DFT results

Task: estimate the DFT-r2SCAN result for manganese (Mn) in R-3m, #166 ((0001)-plane biaxial strain: +2%, cell clamped out of plane).
Answer: lowest optical phonon at the zone centre (negative if imaginary) 95.87 cm⁻¹

Task: estimate the N12 result for In$_{2}$OTi$_{6}$ in P-3m1, #164.
Answer: volume 15.8 Å³/atom

Task: estimate the PET-MAD-S 1.6 (machine-learned potential) result for Ba$_{2}$Zn in C2/m, #12.
Answer: volume 43.1 Å³/atom

Task: estimate the DFT-PBEsol result for magnesium silicon nitride (MgSiN$_{2}$) in I-42d, #122 (at a pressure of 15 GPa).
Answer: static dielectric constant 8.6
As measured, MgSiN2 (Pna21) at ambient pressure has a static permittivity of 10 (powder).

Q: What does GFN1-xTB (tight binding) give for Ag$_{2}$Br$_{4}$Pb in C2/m, #12 (under biaxial strain of +1.5% in the (010) plane) (remark: doubtful: it relaxed to a cell whose proportions differ from the given one's by over 8%)?
A: The energy relative to the unstrained cell is 1.442 meV/atom and the mean in-plane stress, positive in tension is 0.501 GPa.

Task: estimate the r²SCAN+D3(BJ) result for OS$_{5}$Ti$_{3}$ in P31m, #157.
Answer: formation energy -1.83 eV/atom

Task: estimate the HSE06+BSE result for K$_{2}$Se$_{4}$TaTl in I-42m, #121 ((001)-plane biaxial strain: -3.6%, cell clamped out of plane).
Answer: binding energy of the lowest direct exciton 0.380 eV

Q: What does DFT-HSE06 give for MgSc$_{2}$Zr in Pmm2, #25?
A: The density of states within about 0.2 eV of the Fermi level is 0.944 states/eV per atom and the mean Fermi velocity is 2.481 10⁵ m/s.

Q: What does DFT-PBEsol give for titanium diantimonide (TiSb$_{2}$) in P4/nmm, #129?
A: The resistivity times mean free path, ρλ (along c) is 62.34 10⁻¹⁶ Ω m².

Q: What does TASK give for AuCaPSr in F-43m, #216?
A: The hole mass (harmonic mean over directions) is 0.185 m_e.

Q: What does DFT-HSE06 give for AuInNi$_{2}$ in P4/mmm, #123?
A: The elastic constant C44 is 94.14 GPa, the Poisson's ratio (Hill average) is 0.320, the longitudinal speed of sound in a polycrystal is 4.425 km/s, the transverse speed of sound in a polycrystal is 2.278 km/s and the elastic Debye temperature is 312.3 K.

Q: What does MACE-MPA-0 (machine-learned potential) give for AlIr$_{2}$Mg$_{2}$ in Immm, #71?
A: The lowest optical phonon at the zone centre (negative if imaginary) is 71.28 cm⁻¹.